DFT results

| Crystal | Space group | Case | Method | Remark | Result | expt. |
|---|---|---|---|---|---|---|
| Hf₃Mo | Immm | - | HSE06 | - | transverse speed of sound in a polycrystal 2.281 km/s; elastic Debye temperature 275.8 K | - |
| Au2HgSiTe4 | I-42m | - | AM05 | doubtful: it includes the strain energy of another functional's geometry | energy of formation -0.05 eV/atom | - |
| Mg3Pt2PdGa3 | P-62m | - | PET-MAD-S 1.6 (machine-learned potential) | - | elastic constant C44 46.24 GPa; Poisson's ratio (Hill average) 0.385; longitudinal speed of sound in a polycrystal 4.009 km/s; transverse speed of sound in a polycrystal 1.735 km/s; elastic Debye temperature 227.4 K | - |
| Ge3Si7 | Imm2 | - | HSE06 | - | computed band gap 0.98 eV | Si0.7Ge0.3 (alloy, amorphous): optical gap = 1.55 eV (film, hydrogenated (a-Si1-xGex:H), glow discharge) |
| Au₂CuSbSe₄ | I4̄2m | at 2 GPa | PBEsol | - | density of states within about 0.2 eV of the Fermi level 0.440 states/eV per atom | - |
| Pb₂In₂O₅ | P4/mmm | - | LDA | without LO-TO splitting | top optical phonon 730 cm-1 | - |
| Rb₂KCl₃ | P3̄m1 | - | HLE16 | - | mean electron mass 0.55 m_e | - |
| cubic titanium disulphide | Fd3̄m | - | r2SCANh | - | computed band gap 0.29 eV | TiS2 (P-3m1): band gap = 0.3 eV (give or take 0.1, an indirect gap, at an unstated temperature, by angle-resolved photoemission, on a nearly stoichiometric sample) |
| NbPb₂CGe₂ | I4̄m2 | - | HSE06 | - | computed band gap 0.00 eV | - |
| kesterite Ag₂ZnGeS₄ | - | - | HSE06 | - | computed band gap 2.17 eV | Ag2ZnGeS4 (phase not stated): band gap = 2.5 eV (powder) |
| Sc₄Se₃SCl₄ | Fmm2 | +1% biaxial strain in the (001) plane | SevenNet-l3i5+D3(BJ) (machine-learned potential) | - | energy relative to the unstrained cell 1.724 meV/atom; mean in-plane stress, positive in tension 1.142 GPa | - |
| Sm₂ZnGa | P4/mmm | - | HSE06 | - | volume 24.6 Å³/atom | - |
| Cs2ScInTe4 | C2 | - | PET-OMat-S (machine-learned potential) | - | energy of formation -0.99 eV/atom | - |
| Ti₂Rh₂Co₃Ni | Fmmm | - | HISS | - | volume 11.9 Å³/atom | - |
| In2BiS | R-3m | - | PET-OMat-S (machine-learned potential) | - | energy of formation -0.14 eV/atom | - |
| CaPtAl3 | I4mm | - | sX-LDA | - | computed band gap 0.00 eV | - |